Crystal & Symmetry & Functional & Atomic volume [A^3/atom] & experiment \\
\hline
TlBO3 & R-3c & r²SCANh & 11.4 & - \\
Ba$_2$Co$_2$O$_5$ & Ima2 & r²SCAN+U & 14.9 & - \\
Ba2NiSbO6 & Fm-3m & r²SCAN+U & 13.3 & - \\
AmNiBN & P4/nmm & DFT-r2SCAN & 12.0 & - \\
La$_2$CAs & I-42d & DFT-r2SCAN & 23.3 & - \\
Hf2TcIr & Fm-3m & DFT-r2SCAN & 17.1 & - \\
ordered HgIn$_{0.5}$Ga$_{1.5}$Te$_4$ & P-4 & r²SCAN+rVV10 & 32.5 & - \\
LuFe$_2$O$_4$ & P1 & r²SCAN+U & 12.3 & LuFe2O4 (R-3m): volume = 12.34 Å³/atom (diffraction) \\
Ba$_3$Co$_2$FeO$_8$ & P2$_1$/m & r²SCAN+U & 14.0 & - \\
SrLaAlO$_4$ & I4mm & DFT-r2SCAN & 12.7 & - \\
Ca$_2$Cu$_2$O$_5$ & Cmcm & DFT-r2SCAN & 11.5 & - \\
PdTeS & P2$_1$2$_1$2$_1$ & r²SCAN+rVV10 & 22.9 & - \\
Cs$_2$CoBrF$_3$ & P-3m1 & DFT-r2SCAN & 27.0 & - \\
CoCuBe4 & F-43m & DFT-r2SCAN & 8.6 & - \\
Ca2Zn2P2Te & R3m & r²SCAN+rVV10 & 23.4 & - \\
RbGe$_3$AsS$_5$ & P1 & r²SCAN+rVV10 & 25.2 & - \\
Tl$_3$ScBr$_6$ & R-3 & r²SCAN+rVV10 & 34.2 & - \\
Li3Si & C2/m & DFT-PBE & 17.1 & - \\
BaNb$_2$V$_2$O$_{11}$ & R-3m & DFT-r2SCAN & 15.7 & - \\
NaNi$_2$Se$_4$ & C2/m & r²SCAN+rVV10 & 21.0 & - \\
Cs$_2$ZnBrCl$_3$ & Pnma & HSEsol & 33.9 & - \\
IrVF$_6$ & R-3 & r²SCAN+U & 12.2 & - \\
Mg$_2$Hf$_3$Zr$_2$O$_{12}$ & P-1 & DFT-PBE & 11.9 & - \\
Au$_3$Tl$_2$Te$_2$ & R-3m & r²SCAN+rVV10 & 27.1 & - \\